First-principles data

Task: estimate the PET-MAD-S 1.6 (machine-learned potential) result for TiO2 in C2/c.
Answer: average volume per atom 16.1 Å³/atom
Measurements on TiO2 (P42/mnm) find a volume of 10.41 Å³/atom (diffraction).

Task: estimate the PBE+U result for SrMnPbO4 in P2_12_12_1, no. 19.
Answer: average volume per atom 16.3 Å³/atom

Q: What does PET-OMat-S (machine-learned potential) give for Ti2Mo2CN in Imm2, no. 44 (-0.8% equibiaxial strain in (100))?
A: The average volume per atom is 12.5 Å³/atom.

Q: What does r²SCAN give for ZrSn3S8 in R-3m, no. 166 (+1.5% equibiaxial strain in (0001))?
A: The average volume per atom is 24.4 Å³/atom.